With r²SCAN, we obtain for bismuth metaphosphate (BiP3O9) in P2_1/c an average volume per atom of 13.2 Å³ per atom. Experiment gives it a volume of 13.07 Å³/atom (diffraction).
With r²SCAN, we obtain for Co6Zn2CN in P4/mmm an Im ε_inter at ħω = 0.5 eV of 38, an Im ε_inter at ħω = 0.75 eV of 33, an Im ε_inter at ħω = 1 eV of 25, an Im ε_inter at ħω = 1.25 eV of 21, an Im ε_inter at ħω = 1.5 eV of 27 and an Im ε_inter at ħω = 2 eV of 17.
Calculations on ordered SnTe0.5Se1.5 in Pmn2_1 with r²SCAN+rVV10 yield a bulk-to-shear modulus ratio of 1.65, a longitudinal elastic wave velocity (v_l) of 3.05 km/s, a S-wave velocity V_S of 1.77 km/s, a mean sound velocity v_m of 1.96 km/s, a characteristic Debye temperature Θ of 193 K and a κ_ph,min of 0.40 W/m·K.
With r²SCAN, we obtain for YRh4In in F-43m a smallest rhodium–rhodium separation d_min of 2.60 Å, a distance between the nearest rhodium and indium atoms of 3.07 Å and a distance between the nearest yttrium and rhodium atoms of 3.07 Å.
Calculations on AgHgVO4 in C2 with r²SCAN yield an electron mass 7° off the c-axis of 0.91 m_e, a conduction-band effective mass along b of 1.6 m_e and a CB effective mass m_e* at 7° from the a* direction of 3.0 m_e.
Calculations on Mn3AlC2 in P6_3/mmc with r²SCAN yield a DOS at E_F of 0.18 per eV per atom.
With r²SCAN, we obtain for Cu2NbGe in P4/mmm a Nb NQCC (absolute value) of 31.8 MHz, a maximum niobium nuclear quadrupole resonance (NQR) frequency of 5.30 MHz, a principal component of the electric field gradient at the germanium site of 15.0 ×10²¹ V/m², a Ge-site field-gradient asymmetry parameter of 0.00, a Ge NQCC (absolute value) of 71.0 MHz and a maximum germanium nuclear quadrupole resonance (NQR) frequency of 11.8 MHz.
With r²SCAN, we obtain for La3Y7 in C2/m a DOS at E_F of 1.15 per eV per atom.
Calculations on LaBiO4 in P21/c with r²SCAN yield a La 5d orbital occupancy per atom of 1.1, a barycentre of the filled part of the La 5d band referenced to the valence band edge E_v of -1.94 eV, a La 4f orbital occupancy per atom of 0.2, a barycentre of the filled part of the La 4f band referenced to the valence band edge E_v of -1.04 eV, a Bi 6s orbital occupancy per atom of 1.0 and a barycentre of the filled part of the Bi 6s band referenced to the valence band edge E_v of -8.44 eV.
Calculations on technetium(IV) bromide (TcBr4) in P2/c with r²SCAN+rVV10 yield a net magnetic moment μ of 0.00 μB/atom.
With r²SCAN, we obtain for DyPd2Ga in Pnma a formation energy per atom of -0.94 eV per atom.
Calculations on ordered K1.5Na0.5BO3 in P-3m1 with r²SCAN shifted to the HSE06 gap yield a static refractive index n(0) of 1.75, an ion-clamped dielectric constant of 3.05, a refractive index n (λ = 589 nm) of 3.42, a long-wavelength Δn of 0.393, a birefringence at a wavelength of 589 nm of 2.873 and a photon energy hν at the 1 per micron onset of direct absorption of 2.06 eV.
With r²SCAN+rVV10, we obtain for GdYH2Br4 in P-6m2 a distance between the nearest gadolinium and hydrogen atoms of 2.22 Å, a distance between the nearest yttrium and hydrogen atoms of 2.22 Å, a distance between the nearest yttrium and bromine atoms of 2.92 Å and a distance between the nearest gadolinium and bromine atoms of 2.94 Å.
Calculations on Y2Pt6B in P-3m1 with r²SCAN yield an Y 4d orbital occupancy per atom of 2.1, a normalized first moment of the occupied Y 4d projected density of states about E_F of -3.51 eV, a Pt 5d orbital occupancy per atom of 9.0, a normalized first moment of the occupied Pt 5d projected density of states about E_F of -3.50 eV, a B 2p orbital occupancy per atom of 2.5 and a normalized first moment of the occupied B 2p projected density of states about E_F of -5.86 eV.
With r²SCAN, we obtain for CaPt2ZnAl in I-4m2 an ω_p of 5.87 eV, a v_F,rms of 8.47 ×10⁵ m/s, a λ × ρ_0 of 12.6 ×10⁻¹⁶ Ω m², a lowest free-carrier plasma energy of 5.83 eV, a maximum plasma frequency of 5.95 eV and a product of resistivity and electron mean free path along the most favourable axis of 12.4 ×10⁻¹⁶ Ω m².
With HSE, we obtain for Ag7Zr6F31 in R-3 a computed smallest valence-to-conduction band separation at the same k-point of 4.89 eV and a computed E_gap with SO coupling of 4.77 eV.
With r²SCAN+rVV10, we obtain for Sn3Se in Pmm2 a 5s-projected local density of states at the Fermi level per eV per tin atom of 0.076, a 5p-projected local density of states at the Fermi level per eV per tin atom of 0.33 and a 4p-projected local density of states at the Fermi level per eV per selenium atom of 0.13.
With r²SCAN+rVV10, we obtain for Hg2TaF6 in Cmmm a formation energy per atom of -2.68 eV per atom.
Calculations on AgAu2Al2 in P4/mbm with r²SCAN yield a (ρλ)_max (worst transport axis) of 14.4 ×10⁻¹⁶ Ω m².
With r²SCAN+U, we obtain for CsFeOsO6 in P312 an average volume per atom of 17.3 Å³ per atom.
Calculations on Ni3Cu4 in I4/mmm with r²SCAN yield an elastic constant C11 of 311 GPa, an elastic constant C12 of 90.8 GPa, an elastic constant C13 of 161 GPa, an elastic constant C33 of 235 GPa, an elastic constant C44 of 110 GPa and an elastic constant C66 of 42.9 GPa.
Calculations on SrCaZnSbAs in Cmc21 with r²SCAN+rVV10 shifted to the HSE06 gap yield a static refractive index n(0) of 3.16, an ion-clamped dielectric constant of 9.96, a refractive index n (λ = 589 nm) of 3.64, a long-wavelength Δn of 0.043, a birefringence at a wavelength of 589 nm of 0.126 and a photon energy hν at the 1 per micron onset of direct absorption of 1.25 eV.
Calculations on Y4CoIn3 in P4/mmm with r²SCAN yield an Y 4d orbital occupancy per atom of 2.1, a normalized first moment of the occupied Y 4d projected density of states about E_F of -1.86 eV, a Co 3d orbital occupancy per atom of 7.7, a normalized first moment of the occupied Co 3d projected density of states about E_F of -2.12 eV, an In 5s orbital occupancy per atom of 1.2 and a normalized first moment of the occupied In 5s projected density of states about E_F of -5.79 eV.
With r²SCAN+rVV10, we obtain for Li2CeI8 in C2/m a convex hull distance ΔE_hull of 92 meV/atom, an atomisation energy per atom of 2.76 eV per atom, a volumetric mass density of 3.95 g/cm³ and a SOC-corrected formation energy of -1.004 eV per atom.
With r²SCAN, we obtain for Ag4Au3In2 in P-1 an Im ε_inter at ħω = 0.5 eV of 121, an Im ε_inter at ħω = 0.75 eV of 65, an Im ε_inter at ħω = 1 eV of 32, an Im ε_inter at ħω = 1.25 eV of 19, an Im ε_inter at ħω = 1.5 eV of 15 and an Im ε_inter at ħω = 2 eV of 13.
With r²SCAN+rVV10, we obtain for C11H21N2O5P in P21 a splitting of the top two valence bands of 0.00 eV.
With r²SCAN, we obtain for TiTaMo in C2/m an elastic constant C46 of -10.6 GPa.
Calculations on C15H6BrF4N in P-1 with r²SCAN+rVV10 shifted to the HSE06 gap yield a computed onset–gap separation (E_onset − E_gap) of 0.01 eV, a photon energy hν at the 10 per micron onset of direct absorption of 2.87 eV, an α_dir(589 nm) of 0.00 per μm and a maximum theoretical PV efficiency for a 0.5-micrometer-thick absorber (direct absorption only) of 6.1 %.
With r²SCAN shifted to the HSE06 gap + SOC, we obtain for Ra2SrUO6 in P2_1/c a photon energy hν at the 1 per micron onset of direct absorption of 4.46 eV, a computed onset–gap separation (E_onset − E_gap) of 0.67 eV, a photon energy hν at the 10 per micron onset of direct absorption of 5.48 eV, an α_dir(589 nm) of 0.00 per μm and a maximum theoretical PV efficiency for a 0.5-micrometer-thick absorber (direct absorption only) of 0.1 %.
Calculations on Mo2NiRh6 in C2/m with r²SCAN yield a Mo 4d orbital occupancy per atom of 5.1, a normalized first moment of the occupied Mo 4d projected density of states about E_F of -3.15 eV, a Ni 3d orbital occupancy per atom of 8.8, a normalized first moment of the occupied Ni 3d projected density of states about E_F of -1.82 eV, a Rh 4d orbital occupancy per atom of 8.2 and a normalized first moment of the occupied Rh 4d projected density of states about E_F of -3.12 eV.
Calculations on Mg4RhAu2 in R-3m with r²SCAN yield a DOS at E_F of 0.38 per eV per atom.
Calculations on LaAg2 in Imma with r²SCAN yield an unscreened Drude ħω_p of 3.90 eV, a minimum unscreened ħω_p over polarizations of 3.50 eV, a lowest-energy plasmon of 10.09 eV, a localised surface plasmon Q factor (−ε_1/ε_2) for 633 nm light of 0.88, a percentage of solar radiation absorbed by an opaque slab of 34 % and a daylight transmission at 10 nm thickness of 40 %.